{"compound": "KNbO3", "space_group": "Amm2", "system": "Ta_Nb defect, 1 of 8 replaced", "method": "DD-RSH-CAM", "calculated widest gap near the Fermi level [eV]": 4.438, "calculated gap between filled and empty levels [eV]": 4.438}
{"compound": "GaAl6P2As5", "space_group": "R3m", "system": "neutral As vacancy (site 1 of 5), 42-atom cell", "method": "r²SCANh", "remark": "doubtful", "calculated widest gap near the Fermi level [eV]": 0.668, "net spin moment of the cell [μB]": 0.500, "largest spin moment on one atom [μB]": 0.060}
{"compound": "GaAl6As6Sb", "space_group": "R3m", "system": "neutral Al vacancy (site 5 of 6), 42-atom cell", "method": "r²SCANh", "calculated widest gap near the Fermi level [eV]": 0.407, "calculated gap between filled and empty levels [eV]": 0.000, "net spin moment of the cell [μB]": 1, "largest spin moment on one atom [μB]": 0.330}
{"compound": "MgCd7SSe7", "space_group": "P3m1", "method": "r2SCAN meta-GGA", "calculated widest gap near the Fermi level [eV]": 1.235, "calculated gap between filled and empty levels [eV]": 1.235}
{"compound": "chalcopyrite ZnGeAs2", "system": "Mn_Ge defect, 1 of 8 replaced", "method": "HSE06 hybrid DFT", "remark": "doubtful: the moment doesn't fit the electron count, so bands are partly filled on this k-mesh", "calculated widest gap near the Fermi level [eV]": 0.462, "calculated gap between filled and empty levels [eV]": 0.000, "net spin moment of the cell [μB]": 3.25, "largest spin moment on one atom [μB]": 4.061, "measured": "undoped ZnGeAs2 (chalcopyrite, I-42d): band gap 1.15 eV (300 K)"}
{"compound": "chalcopyrite-type ZnGeP2", "system": "Be_Ge defect, 1 of 10 replaced", "method": "r2SCAN meta-GGA", "calculated widest gap near the Fermi level [eV]": 1.403, "calculated gap between filled and empty levels [eV]": 0.000, "measured": "undoped ZnGeP2 (I-42d): band gap 2.2 eV"}
{"compound": "Cd3Hg5Se8", "space_group": "Pm", "method": "HISS", "calculated widest gap near the Fermi level [eV]": 0.755, "calculated gap between filled and empty levels [eV]": 0.755}
{"compound": "BaPbZr2O6", "space_group": "Cm", "system": "neutral H_i defect, 30-atom host supercell", "method": "r2SCAN meta-GGA", "calculated widest gap near the Fermi level [eV]": 2.683, "calculated gap between filled and empty levels [eV]": 0.000}
{"compound": "Sr2SnO4", "space_group": "P4_2/ncm", "system": "Y_Sr defect, 1 of 8 replaced", "method": "r²SCAN+D3(BJ)", "calculated widest gap near the Fermi level [eV]": 3.205, "calculated gap between filled and empty levels [eV]": 0.000, "measured": "undoped Sr2SnO4 (Cmce): optical gap 4.6 eV (roughly, at an unstated temperature, by optical absorption)"}
{"compound": "Bi2In2Sb2Te9", "system": "Mg_Bi defect in a sheet, 1 of 4 replaced", "method": "HSE06 hybrid DFT", "calculated widest gap near the Fermi level [eV]": 0.631, "calculated gap between filled and empty levels [eV]": 0.000}
{"compound": "Na2LiRhH6", "space_group": "P-3m1", "method": "rev-vdW-DF2", "calculated widest gap near the Fermi level [eV]": 2.888, "calculated gap between filled and empty levels [eV]": 2.888}
{"compound": "Mo4S3Se3Te2", "space_group": "Cm", "system": "neutral V_Mo defect (site 1 of 4), 24-atom host supercell", "method": "HSE06+D3(BJ)", "calculated widest gap near the Fermi level [eV]": 0.238, "calculated gap between filled and empty levels [eV]": 0.238}